DFT results

When SrCaRu2O6 [I-42m, No. 121] (uniaxial strain ε = +1.5% along [100]) is calculated with DFT-PBE, the c lattice constant is 7.976 Å, the crystallographic density D_x is 5.822 g/cc, the nearest-neighbor distance averaged over all atoms is 2.098 Å, the minimum first-shell coordination distance d_min of Sr is 2.568 Å, the maximum distance from Sr to its first-shell neighbors is 2.788 Å and the average strain perpendicular to the loading direction is -0.473 %. When KNiP3O9 [R3, No. 146] (+1.5% biaxial strain parallel to (11-20)) is calculated with DFT-PBE, the c lattice constant is 7.192 Å, the crystallographic density D_x is 2.551 g/cc, the nearest-neighbor distance averaged over all atoms is 1.662 Å, the minimum first-shell coordination distance d_min of P is 1.501 Å, the maximum distance from P to its first-shell neighbors is 1.639 Å and the ε_⊥ (normal to the (11-20) plane) is -0.670 %. When unstrained KNiP3O9 (R3) is measured, a = 10.076, c = 6.962 Å (diffraction). When ScTlS2 [P63/mmc] (-1% biaxial strain in the (10-10) plane) is calculated with DFT (r2SCAN), the c lattice constant is 14.81 Å, the crystallographic density D_x is 5.683 g/cc, the nearest-neighbor distance averaged over all atoms is 2.734 Å, the minimum first-shell coordination distance d_min of Tl is 3.163 Å, the maximum distance from Tl to its first-shell neighbors is 3.173 Å and the ε_⊥ (normal to the (10-10) plane) is 0.676 %. In experiments on unstrained ScTlS2 (P63/mmc), a = 3.761, c = 14.942 Å (powder). When chalcopyrite CuGaS2 (+1.2% biaxial strain parallel to (100)) is calculated with DFT (r2SCAN), the c lattice constant is 10.64 Å, the crystallographic density D_x is 4.365 g/cc, the nearest-neighbor distance averaged over all atoms is 2.301 Å, the minimum first-shell coordination distance d_min of S is 2.301 Å, the maximum distance from S to its first-shell neighbors is 2.304 Å and the ε_⊥ (normal to the (100) plane) is -1.417 %. Experimentally, unstrained CuGaS2 (chalcopyrite, I-42d) has a = 5.356, c = 10.43 Å. Experimentally, unstrained CuGaS2 (gallite, I-42d) has a density of 4.2 g/cm³. We ran DFT-PBEsol on AuInO2 [P6_3/mmc, No. 194] (uniaxial strain ε = -1.2% along [11-20]) and found that its c lattice constant is 12.37 Å, its crystallographic density D_x is 9.785 g/cc, its nearest-neighbor distance averaged over all atoms is 2.071 Å, its minimum first-shell coordination distance d_min of O is 2.037 Å, its maximum distance from O to its first-shell neighbors is 2.187 Å and its average strain perpendicular to the loading direction is 0.333 %. When SbGaN2 [P3m1] is calculated with DFT-PBE (remark: doubtful), the c lattice constant is 7.370 Å. We ran DFT-PBE on BaFe2HfO6 [R3] (+1% biaxial strain in the (10-10) plane) and found that its c lattice constant is 14.70 Å, its crystallographic density D_x is 6.759 g/cc, its nearest-neighbor distance averaged over all atoms is 2.030 Å, its minimum first-shell coordination distance d_min of O is 1.919 Å, its maximum distance from O to its first-shell neighbors is 2.338 Å and its ε_⊥ (normal to the (10-10) plane) is -0.647 %. When Zr2Nb3C2N3 [R3m, No. 160] (-2% biaxial strain parallel to (11-20)) is calculated with DFT (r2SCAN), the c lattice constant is 38.21 Å, the crystallographic density D_x is 7.799 g/cc, the nearest-neighbor distance averaged over all atoms is 2.196 Å, the minimum first-shell coordination distance d_min of Nb is 2.163 Å, the maximum distance from Nb to its first-shell neighbors is 2.300 Å and the ε_⊥ (normal to the (11-20) plane) is 1.360 %. When smithsonite (ZnCO3) [R-3c] (+3% biaxial strain in the (10-10) plane) is calculated with DFT-PBE, the c lattice constant is 15.70 Å, the crystallographic density D_x is 4.108 g/cc, the nearest-neighbor distance averaged over all atoms is 1.459 Å, the minimum first-shell coordination distance d_min of Zn is 2.103 Å, the maximum distance from Zn to its first-shell neighbors is 2.244 Å and the ε_⊥ (normal to the (10-10) plane) is -2.133 %. In experiments on unstrained ZnCO3 (smithsonite, R-3c), a = 4.653, c = 15.026 Å. In experiments on unstrained ZnCO3 (trigonal, R-3c), the density is 4.44 g/cm³ (298 K). When Ba2ScVN4 [P4mm, No. 99] (-1.2% biaxial strain parallel to (100)) is calculated with DFT-PBE, the c lattice constant is 8.209 Å, the crystallographic density D_x is 5.386 g/cc, the nearest-neighbor distance averaged over all atoms is 2.161 Å, the minimum first-shell coordination distance d_min of Ba is 2.834 Å, the maximum distance from Ba to its first-shell neighbors is 3.413 Å and the ε_⊥ (normal to the (100) plane) is 1.293 %. When Ba2RuPbO6 [P4/mmm, No. 123] (uniaxial strain ε = +1.2% along [100]) is calculated with DFT-PBEsol, the c lattice constant is 8.390 Å, the crystallographic density D_x is 7.647 g/cc, the nearest-neighbor distance averaged over all atoms is 2.195 Å, the minimum first-shell coordination distance d_min of Ba is 2.872 Å, the maximum distance from Ba to its first-shell neighbors is 3.060 Å and the average strain perpendicular to the loading direction is -0.281 %. When ZrSi5N8 [I-4] (+0.8% uniaxial strain along [100]) is calculated with DFT-PBE, the c lattice constant is 6.657 Å, the crystallographic density D_x is 3.813 g/cc, the nearest-neighbor distance averaged over all atoms is 1.766 Å, the minimum first-shell coordination distance d_min of N is 1.710 Å, the maximum distance from N to its first-shell neighbors is 1.827 Å and the average strain perpendicular to the loading direction is -0.549 %. We ran DFT-PBEsol on Ti2Nb2VN5 [I4mm, No. 107] (-1% biaxial strain parallel to (100)) and found that its c lattice constant is 21.14 Å, its crystallographic density D_x is 6.974 g/cc, its nearest-neighbor distance averaged over all atoms is 2.074 Å, its minimum first-shell coordination distance d_min of Nb is 2.066 Å, its maximum distance from Nb to its first-shell neighbors is 2.186 Å and its ε_⊥ (normal to the (100) plane) is 0.864 %. We ran r2SCAN+rVV10 on Ga6N5As [R32, No. 155] (remark: doubtful) and found that its c lattice constant is 19.00 Å. When ordered NiGe0.25Si0.75 [R3, No. 146] (+3% biaxial strain parallel to (10-10)) is calculated with DFT-PBE, the c lattice constant is 8.256 Å, the crystallographic density D_x is 6.582 g/cc, the nearest-neighbor distance averaged over all atoms is 2.386 Å, the minimum first-shell coordination distance d_min of Ge is 2.471 Å, the maximum distance from Ge to its first-shell neighbors is 2.568 Å and the ε_⊥ (normal to the (10-10) plane) is -2.804 %. We ran rev-vdW-DF2 on PbCl2 [P6_3mc, No. 186] (remark: doubtful) and found that its c lattice constant is 10.98 Å. When HgBa2Ca2Zn3O8 [P4/mmm, No. 123] (uniaxial strain ε = +0.8% along [100]) is calculated with DFT-PBEsol, the c lattice constant is 15.31 Å, the crystallographic density D_x is 6.086 g/cc, the nearest-neighbor distance averaged over all atoms is 2.134 Å, the minimum first-shell coordination distance d_min of Hg is 2.000 Å, the maximum distance from Hg to its first-shell neighbors is 2.000 Å and the average strain perpendicular to the loading direction is -0.280 %. When Ba2ZrSnO6 [P4/mmm, No. 123] (uniaxial strain ε = +0.5% along [100]) is calculated with DFT (r2SCAN), the c lattice constant is 8.292 Å, the crystallographic density D_x is 6.621 g/cc, the nearest-neighbor distance averaged over all atoms is 2.246 Å, the minimum first-shell coordination distance d_min of Ba is 2.922 Å, the maximum distance from Ba to its first-shell neighbors is 2.973 Å and the average strain perpendicular to the loading direction is -0.110 %. We ran DFT-PBEsol on Pb2SnTiO6 [P4mm, No. 99] (uniaxial strain ε = -3% along [100]) and found that its c lattice constant is 4.270 Å, its crystallographic density D_x is 8.579 g/cc, its nearest-neighbor distance averaged over all atoms is 2.040 Å, its minimum first-shell coordination distance d_min of O is 1.759 Å, its maximum distance from O to its first-shell neighbors is 2.246 Å and its average strain perpendicular to the loading direction is 1.279 %. We ran DFT-PBEsol on CuS [P4_2/mmc, No. 131] (uniaxial strain ε = +1.6% along [100]) and found that its c lattice constant is 5.897 Å, its crystallographic density D_x is 4.526 g/cc, its nearest-neighbor distance averaged over all atoms is 2.266 Å, its minimum first-shell coordination distance d_min of S is 2.262 Å and its maximum distance from S to its first-shell neighbors is 2.276 Å. Experiment gives unstrained CuS (hexagonal, P63/mmc) a density of 4.6 g/cm³ (298 K). When ordered Ge1.5Si1.5N4 [P-6, No. 174] (uniaxial strain ε = +3% along [1-100]) is calculated with DFT-PBEsol, the c lattice constant is 2.996 Å, the crystallographic density D_x is 4.219 g/cc, the nearest-neighbor distance averaged over all atoms is 1.778 Å, the minimum first-shell coordination distance d_min of Ge is 1.833 Å, the maximum distance from Ge to its first-shell neighbors is 1.884 Å and the average strain perpendicular to the loading direction is -0.856 %. When Sr2TiNbO6 [P4/mmm, No. 123] (uniaxial strain ε = +1.6% along [100]) is calculated with DFT-PBE, the c lattice constant is 7.979 Å, the crystallographic density D_x is 5.273 g/cc, the nearest-neighbor distance averaged over all atoms is 2.149 Å, the minimum first-shell coordination distance d_min of Ti is 1.986 Å, the maximum distance from Ti to its first-shell neighbors is 2.036 Å and the average strain perpendicular to the loading direction is -0.338 %. We ran DFT-PBE on Mg2PBr [R3m, No. 160] (-2% biaxial strain parallel to (11-20)) and found that its c lattice constant is 20.99 Å, its crystallographic density D_x is 2.396 g/cc, its nearest-neighbor distance averaged over all atoms is 2.494 Å, its minimum first-shell coordination distance d_min of Mg is 2.384 Å, its maximum distance from Mg to its first-shell neighbors is 2.482 Å and its ε_⊥ (normal to the (11-20) plane) is 1.433 %. When hexagonal WO3 [P6/mmm, No. 191] (uniaxial strain ε = -0.5% along [11-20]) is calculated with DFT-PBE, the c lattice constant is 3.835 Å, the crystallographic density D_x is 6.274 g/cc, the nearest-neighbor distance averaged over all atoms is 1.917 Å, the minimum first-shell coordination distance d_min of W is 1.913 Å, the maximum distance from W to its first-shell neighbors is 1.920 Å and the average strain perpendicular to the loading direction is 0.069 %. When unstrained WO3 (P21/c) is measured, the density is 7.16 g/cm³ (crystalline, approximate). When unstrained WO3 (P6/mmm) is measured, a = 7.298, c = 3.899 Å (powder, diffraction). We ran DFT-PBE on BiSmCuO4 [I4mm] (+2.4% uniaxial strain along [100]) and found that its c lattice constant is 12.60 Å, its crystallographic density D_x is 8.203 g/cc, its nearest-neighbor distance averaged over all atoms is 2.165 Å, its minimum first-shell coordination distance d_min of Cu is 1.946 Å, its maximum distance from Cu to its first-shell neighbors is 2.018 Å and its average strain perpendicular to the loading direction is -0.857 %. We ran DFT-PBEsol on MnTe [P6_3/mmc, No. 194] (+2% biaxial strain parallel to (11-20)) (remark: doubtful) and found that its c lattice constant is 6.313 Å and its maximum distance from Mn to its first-shell neighbors is 3.157 Å. In the lab, unstrained MnTe (NiAs type, P63/mmc) shows a = 4.12, c = 6.69 Å. We ran DFT-PBEsol on W3MoO12 [P4] (-2% biaxial strain in the (100) plane) and found that its c lattice constant is 7.764 Å, its crystallographic density D_x is 6.678 g/cc, its nearest-neighbor distance averaged over all atoms is 1.818 Å, its minimum first-shell coordination distance d_min of Mo is 1.732 Å, its maximum distance from Mo to its first-shell neighbors is 1.896 Å and its ε_⊥ (normal to the (100) plane) is 0.534 %. We ran DFT-PBEsol on TiMo3N4 [P-6m2, No. 187] (uniaxial strain ε = +0.8% along [11-20]) and found that its c lattice constant is 11.21 Å, its crystallographic density D_x is 8.323 g/cc, its nearest-neighbor distance averaged over all atoms is 2.131 Å, its minimum first-shell coordination distance d_min of Mo is 2.118 Å, its maximum distance from Mo to its first-shell neighbors is 2.220 Å and its average strain perpendicular to the loading direction is -0.181 %. When PbSn4Se5 [I4/mmm] (-1.2% uniaxial strain along [100]) is calculated with DFT-PBE, the c lattice constant is 30.47 Å, the crystallographic density D_x is 6.362 g/cc, the nearest-neighbor distance averaged over all atoms is 3.013 Å, the minimum first-shell coordination distance d_min of Se is 2.998 Å, the maximum distance from Se to its first-shell neighbors is 3.107 Å and the average strain perpendicular to the loading direction is 0.370 %. When α-GeS is calculated with rev-vdW-DF2 (remark: doubtful), the c lattice constant is 4.316 Å. In the lab, it shows a = 10.494, b = 3.642, c = 4.305 Å (orthorhombic layered, single crystal, 300 K, single-crystal XRD, on the paper's own axes). We ran DFT-PBEsol on BaSrHf2O6 [I-42m, No. 121] (remark: doubtful) and found that its c lattice constant is 8.334 Å and its Hf-site bond length averaged over the 6 nearest neighbours is 2.083 Å. We ran DFT-PBEsol on TaPt2Se4Te2 [C2/m, No. 12] (remark: doubtful) and found that its c lattice constant is 5.801 Å.